| formula | space group | system | theory | cell volume per atom [A^3/atom] | measured |
|---|---|---|---|---|---|
| Al5 Cu1 | R-3c | - | DFT (PBE) | 15.8 | - |
| Co1 Pd1 | P-3m1 | - | DFT-LDA | 12.3 | - |
| ordered Si0.875Ge0.125 | P-43m | - | GFN1-xTB (tight binding) | 22.3 | - |
| Cr1 Ni3 Se4 Tl2 | P-4m2 | +1% uniaxial strain along [001] | DFT (PBE) | 21.7 | - |
| Bi1 Cd2 O6 Ta1 | R-3 | -2% biaxial strain in the (0001) plane | MACE-MPA-0 (machine-learned potential) | 14.0 | - |
| C1 Si1 | P3m1 | - | DFT (PBE) | 11.1 | C1 Si1 (R3m): volume = 10.35 Å³/atom (diffraction) |
| Lu1 O3 Sc1 | P3m1 | - | SevenNet-l3i5+D3(BJ) (machine-learned potential) | 11.7 | - |
| Al1 B1 N2 | P3m1 | - | DFT (PBE) | 8.4 | - |
| Nb1 O6 Sr2 Ti1 | P4/mmm | +1.5% biaxial strain in the (001) plane | DFT (PBE) | 13.1 | - |
| ordered Si0.5Ge0.5 | P3m1 | - | GFN1-xTB (tight binding) | 23.1 | - |
| Sc2O3 | R3m | - | DFT (PBE) | 12.6 | Sc2O3 (Ia-3): volume = 11.80 Å³/atom (diffraction) |
| As3 Ga2 In2 P1 | R3m | - | DFT (PBE) | 25.9 | - |